With SevenNet-l3i5 (machine-learned potential), we obtain for CsNaZn2Sb2 (space group P-3m1) a bulk modulus of 23 GPa.
Calculations on Ca2In3GaTe8 (space group Pm) ((010)-plane biaxial strain: +1.2%) with hybrid DFT (HSE06) yield a calculated smallest direct gap of 1.753 eV, an energy relative to the unstrained cell of 1.835 meV/atom and a mean in-plane stress, positive in tension of 0.712 GPa.
Calculations on Os3As2 (space group P-3m1) with PET-OMat-S (machine-learned potential) yield a volume of 15.9 Å³/atom.
With optB88-vdW, we obtain for K3RbCl4 (space group Cmmm) a volume of 31.6 Å³/atom.
Calculations on Sr3CoO6 (space group C2/m) (in the unit cell of Ba3CoO6) with hybrid DFT (HSE06) yield a largest spin moment on one atom of 1.799 μB.
With PBE0, we obtain for GaAlB2P4 (space group Pm) ((100)-plane biaxial strain: -2.4%) a volume of 15.3 Å³/atom.
With LMBJ, we obtain for Cd2HgZnS4 (space group P3m1) a hole mass (harmonic mean over directions) of 0.573 m_e.
With DFT (PBEsol), we obtain for BaInGeH (space group P3m1) an electron effective mass of 0.07 m_e.
Calculations on TiZrSn2Sb2 (space group P4mm) with DFT-LDA (remark: doubtful: it includes the strain energy of another functional's geometry) yield a formation energy of -0.44 eV/atom.
With HISS, we obtain for alpha-Pt2Si a density of states within about 0.4 eV of the Fermi level of 0.194 states/eV per atom.
With HISS, we obtain for C54 NbSi2 a calculated band gap of 0.00 eV. Experimentally, NbSi2 (P6222) has a band gap of 0 eV (a metal, no gap).
With DFT-LDA, we obtain for Li2TlAsS4 (space group I-42m) (remark: without LO-TO splitting) a highest zone-center phonon of 387 cm-1.
With EAM (force field), we obtain for Ti3Co2Cu (space group P4/mmm) ((001)-plane biaxial strain: +1.5%) a volume of 14.4 Å³/atom.
With DFT (PBEsol), we obtain for Sr2GaBiO6 (space group C2/m) (remark: doubtful) a static dielectric constant of 24.2.
Calculations on SnSi6C (space group P-42m) ((001)-plane biaxial strain: -2.4%) with MACE-MPA-0 (machine-learned potential) yield a volume of 18.5 Å³/atom.
Calculations on Cd5S2Te3 (space group I-4m2) with hybrid DFT (HSE06) yield an electron effective mass of 0.12 m_e.
Calculations on Zn2InGa (space group P4/mmm) with SG4 (remark: without LO-TO splitting) yield a highest zone-center phonon of 157 cm-1.
Calculations on MnPtNi2 (space group I-4m2) with DFT (PBEsol) yield a volume of 12.0 Å³/atom.
With GW (G0W0@PBEsol), we obtain for Cd2ICl3 (space group Cm) a calculated band gap of 3.78 eV.
With DFT (r2SCAN), we obtain for MnCoRhSn (space group Pmmm) (remark: doubtful: it relaxed to a cell whose proportions differ from the given one's by over 8%) a Poisson's ratio (Hill average) of 0.304, a longitudinal speed of sound in a polycrystal of 5.101 km/s, a transverse speed of sound in a polycrystal of 2.708 km/s and an elastic Debye temperature of 368.6 K.
Calculations on Ti2ZnN (space group P63/mmc) (+2% biaxial strain in the (0001) plane, other dimensions held) with DFT (r2SCAN) (remark: without LO-TO splitting) yield a highest zone-center phonon of 579 cm-1.
Calculations on tetragonal CHN (at a pressure of 4.5 GPa) with rVV10 yield a volume of 9.8 Å³/atom.
With PET-MAD-S 1.6+D3(BJ) (machine-learned potential), we obtain for In2Ga6Se7S (space group P3m1) (+1% biaxial (0001) strain at constant perpendicular cell length) a lowest optical phonon at the zone centre (negative if imaginary) of 12.09 cm⁻¹.
Calculations on HfAg5 (space group P4/mmm) ((001)-plane biaxial strain: +2%) with DFT (r2SCAN) yield a lowest optical phonon at the zone centre (negative if imaginary) of 56.89 cm⁻¹.
With TASK, we obtain for CsBe4P3 (space group P4/mmm) (at 8 GPa) a calculated band gap of 1.38 eV.
With DFT-LDA, we obtain for Bi2GeO5 (space group Cmc21) ((001)-plane biaxial strain: +2%) a calculated band gap of 2.50 eV. In the lab, Bi2GeO5 (orthorhombic, Cmc21) shows an optical gap of 3.35 eV (powder, nanostructure, from absorption edge near 370 nm, nanosheet microflowers, UV-vis diffuse reflectance).
With r2SCAN+rVV10, we obtain for Cu2MgSiS4 (space group Pc) a volume of 18.5 Å³/atom. In the lab, Cu2MgSiS4 (Pmn21) shows a volume of 18.83 Å³/atom (293 K, diffraction).
With DFT (PBEsol), we obtain for BaAgAuSe2 (space group Cmme) a volume of 24.4 Å³/atom.
With PET-OMAD-S (machine-learned potential), we obtain for In3GaAs4 (space group P-4m2) ((110)-plane biaxial strain: -0.75%) an energy relative to the unstrained cell of 0.740 meV/atom and a mean in-plane stress, positive in tension of -0.574 GPa.
With DFT (r2SCAN), we obtain for K2HfCl2I4 (space group C2/m) (+1.2% uniaxial strain parallel to [001]) a lattice constant a of 12.98 Å, a lattice constant b of 8.189 Å, a lattice constant c of 8.228 Å, a density of 4.065 g/cm³, a mean distance to the nearest neighbour of 2.811 Å and a shortest distance from Cl to its first shell of neighbours of 2.424 Å.
Calculations on GeSc2STe3 (space group R3m) (+1% biaxial (0001) strain at constant perpendicular cell length) with rev-vdW-DF2 yield a density of states within about 0.2 eV of the Fermi level of 0.271 states/eV per atom.
With PET-OMat-S (machine-learned potential), we obtain for η-Ti3N2 (space group R-3m) a volume of 11.3 Å³/atom.